Ca4AsSeSCl in I-4m2, -1% uniaxial strain along [100] by B3LYP => computed band gap 2.64 eV
SnSiGe2 in Fmm2, (010)-plane biaxial strain: +3% by r²SCAN => density of states within about 0.2 eV of the Fermi energy 0.052 states/eV per atom, strain energy per atom 15.79 meV/atom, mean in-plane normal stress in the tension-positive convention 3.081 GPa
TiCrNiAl in F-43m, ε = +2.4% along [001], all other strain components zero by r²SCAN (remark: without LO-TO splitting) => highest-frequency Γ mode without LO–TO splitting 311 cm⁻¹
MgB2GeN4 in I-42m, -1.2% uniaxial strain along [100] by r²SCAN => average volume per atom 8.4 Å³ per atom
L-Mg2NF by PET-OMat-S+D3(BJ) (machine-learned potential) => average κL at 300 K 13.64 W/(m K), basal-plane (⊥ c) lattice thermal conductivity at T = 300 K 15.37 W/(m K), κL,c(300 K) 10.17 W/(m K), direction-averaged lattice contribution to the thermal conductivity at 300 K with every element isotopically pure 13.90 W/(m K)
MoPb2 in I4/mcm by LDA => average volume per atom 21.3 Å³ per atom
BaCuAs2 in R-3m, keeping the BaRhAs2 lattice by GGA-PBEsol => (ρλ)_ab 10.80 10⁻¹⁶ Ω m², ρ × λ parallel to the c axis 23.61 10⁻¹⁶ Ω m²
BaSrSe2O8 in P-3m1 by GGA-PBEsol => elastic constant C44 21.25 GPa, highest Gamma-point phonon wavenumber of the calculated cell 894.1 cm⁻¹, ν_VRH 0.351, isotropic aggregate VP 4.222 km s⁻¹, polycrystalline transverse sound velocity 2.023 km s⁻¹, Debye temperature from elastic constants 256.6 K
Rb2HgSiSe4 in I-42m, on the lattice of K2HgSiSe4 by HSE (remark: without LO-TO splitting) => highest-frequency Γ mode without LO–TO splitting 415 cm⁻¹
Mg6SnO8 in Fm-3m by rSCAN (remark: doubtful: it includes the strain energy of another functional's geometry) => ΔHf -2.76 eV per atom
In2AlP2As in Cm, at 2 GPa by SevenNet-0+D3(BJ) (machine-learned potential) => lowest zone-center optical phonon frequency (negative if imaginary) 41.28 cm⁻¹
HfScCoNi in Amm2 by r²SCAN => lowest zone-center optical phonon frequency (negative if imaginary) 121.6 cm⁻¹
Heusler TiFe2Si by HSE => computed Eg (direct) 2.118 eV; vs measured: TiFe2Si (full Heusler L2_1, Fm-3m): band gap 0.4 eV (film, 300 K, optical absorption)
Si3Ge3N8 in R-3m by GGA-PBEsol => mean long-wavelength refractive index 2.470
CoRh2Pt in I-4m2, keeping the RuRh2Pt lattice by r²SCAN (remark: without LO-TO splitting) => highest-frequency Γ mode without LO–TO splitting 218 cm⁻¹
BeSO4 in I-4 by AM05 => average volume per atom 12.2 Å³ per atom; vs measured: volume 11.59 Å³/atom (diffraction)
silver aluminum selenide (AgAlSe2) in P3m1, uniaxial strain ∥ [1-100]: -0.75% by GW (G0W0 from HSE06) => computed band gap 2.20 eV; vs measured: unstrained AgAlSe2 (chalcopyrite, I-42d): band gap 2.55 eV
Ba4Zr3PbO12 in Im-3m by HSE => ΔHf -3.05 eV per atom
NaCdI3 in C2/m by SevenNet-0+D3(BJ) (machine-learned potential) => ΔHf -1.10 eV per atom
TaNb2W2Mo in Cmmm by GGA-PBEsol => lowest zone-center optical phonon frequency (negative if imaginary) 62.84 cm⁻¹, electron-phonon interaction constant lambda 0.295, electronic mean free path ℓ at 300 K 13.57 nm
RbCu4S3 in P4/mmm by GGA-PBEsol => resistivity ρ at 300 K 67.1 μΩ-cm
LuBi3O4Br4 in I4mm by GGA-PBEsol (remark: doubtful: it includes the strain energy of another functional's geometry) => energy relative to the composition-weighted average of LuOBr and BiOBr in their P4/nmm forms 21.60 meV/atom
AgTl2AsS2 in I-4m2, at 1 GPa by r²SCAN => lattice constant a 4.269 angstrom, unit-cell parameter c 17.71 angstrom, calculated density 6.747 g/cm3, mean NN distance 2.574 angstrom, mean distance between the thallium site and the 4 closest atoms 2.629 angstrom
Cs2O8IBr in I-4m2, (001)-plane biaxial strain: +1% by r²SCAN => strain energy per atom 0.396 meV/atom, mean in-plane normal stress in the tension-positive convention 0.295 GPa
InGaTe3 in Cmc21 by rVV10 => average volume per atom 33.5 Å³ per atom
DyTi2Co2 in I4/mmm, uniaxial strain ∥ [100]: -1.5% by BEEF-vdW => magnetization M 0.96 μ_B/atom
Li2CaOTe in P4/mmm by HSE => average volume per atom 17.4 Å³ per atom
TaNi2Ag in P4/mmm, keeping the VNi2Ag lattice by HSE => density of states within about 0.2 eV of the Fermi energy 0.442 states/eV per atom
NaBe4As3 in P4/mmm by r²SCAN => CBM effective mass 0.41 mₑ
BiTeS in C2/m, uniaxial strain ∥ [010]: +2.4% by GGA-PBEsol (remark: without LO-TO splitting) => highest-frequency Γ mode without LO–TO splitting 182 cm⁻¹
Ni5Au in P4/mmm by BEEF-vdW => ΔHf 0.09 eV per atom
BeMg3SeTeS2 in Cm, uniaxial strain ∥ [010]: -1.6% by r²SCAN (remark: without LO-TO splitting) => highest-frequency Γ mode without LO–TO splitting 489 cm⁻¹